Computed values

CsRbNa2Zr2O6 in Amm2 | HSE06 hybrid DFT | calculated bandgap energy 5.3 eV
GaSb in No. 225 | DFT (PBEsol) (remark: without LO-TO splitting) | highest-frequency Γ mode without LO–TO splitting 123 cm^-1; vs experimental value: GaSb (F-43m): highest zone-centre phonon = 226 cm⁻¹ (by Raman scattering, on a bulk sample)
LiInCu4 in No. 216 | DFT (PBEsol) | compression modulus 106 GPa
Ti2SiO in No. 160 | HSE06 hybrid DFT | mean atomic volume 12 Å³ per atom
In4S2TeSe3 in No. 1 | r2SCANh | calculated bandgap energy 1.9 eV
LaZnAl in Imm2 | N12 | E_form -0.5 eV atom⁻¹
Pd4Ni in Fmmm | optB86b-vdW+SOC | N(E) within ~0.4 eV of EF 1.556 states/eV per atom | largest local magnetic moment (spin contribution) 0.845 Bohr magnetons | magnitude of the largest atomic orbital magnetic moment 0.086 Bohr magnetons
Sr3Zn2O5 in No. 71 | MACE-MPA-0 (machine-learned potential) | mean atomic volume 15 Å³ per atom
CsKSb2SSe3 in No. 1 | r2SCAN meta-GGA | E_form -0.8 eV atom⁻¹
MgCd2Zn2Se5 in No. 44, on the lattice of MgCd2Zn2S5 | HISS | calculated bandgap energy 3.0 eV
Mg2LaHgP3 in No. 194, -1.2% uniaxial strain along [11-20] | HSE06 hybrid DFT | calculated bandgap energy 0.4 eV
CaPbSe2 in No. 123 | rSCAN | mean atomic volume 28 Å³ per atom